Simulation summary

Formula	Space group	System	Method	Remark	Result	experiment
CsClF6	R-3m	-	PBEsol	-	bulk modulus 10 GPa	-
SiSn	P63mc	+2% biaxial strain in the (0001) plane, other dimensions held	r²SCAN	-	lowest optical phonon at the zone centre (negative if imaginary) 30.42 cm⁻¹	-
V2Pd8NiRu	C2/m	+2.4% [010] uniaxial strain, lateral dimensions fixed	HSE06	-	density of states within about 0.4 eV of the Fermi level 0.715 states/eV per atom; energy relative to the unstrained cell 7.141 meV/atom; uniaxial stress, positive in tension 6.448 GPa	-
ZrNiSn	P6_3mc	-	LAK	-	theoretical band gap 0.00 eV	ZrNiSn (half-Heusler, F-43m): band gap = 0.5 eV (single crystal, angle-resolved photoemission spectroscopy)
Ta2W2Nb	I4mm	-	HISS+SOC	-	density of states within about 0.2 eV of the Fermi level 0.786 states/eV per atom	-
ordered Sc0.5In0.5WN3	Pm	(100) biaxial strain, ε = -1%	SevenNet-0 (machine-learned potential)	-	energy relative to the unstrained cell 1.152 meV/atom; mean in-plane stress, positive in tension -1.286 GPa	-
Mg6CuAg	I4/mmm	-	r²SCAN	-	density of states within about 0.2 eV of the Fermi level 0.301 states/eV per atom	-
Tl2SeI4	I4/mmm	-	optB88-vdW	-	elastic Debye temperature 105.0 K	-
CaOCl	C2/m	-	rVV10	without LO-TO splitting	top optical phonon 816 cm-1	-
Pb3CdSeTe3	Amm2	-	HISS	-	lowest optical phonon at the zone centre (negative if imaginary) 32.43 cm⁻¹	-
ordered Mg0.6Zn0.4Te	I-4m2	-	M05-2X	-	theoretical smallest direct gap 4.834 eV	-
LaYPd2	P4/mmm	lattice fixed to that of LaYAg2	HISS+SOC	-	density of states within about 0.2 eV of the Fermi level 0.639 states/eV per atom; mean Fermi velocity 5.787 10⁵ m/s	-
In2GaAl3N6	P3m1	-	PET-OMat-S (machine-learned potential)	-	bulk modulus 156 GPa	-
Be2Sn2P3As	C2	-1.2% biaxial strain in the (001) plane	PBEsol	without LO-TO splitting	top optical phonon 608 cm-1	-
CaGeP2	I-42d	-	TASK	-	theoretical smallest direct gap 2.400 eV	-
Li6NCl3	P-3m1	-	r²SCAN	-	theoretical smallest direct gap 2.830 eV	-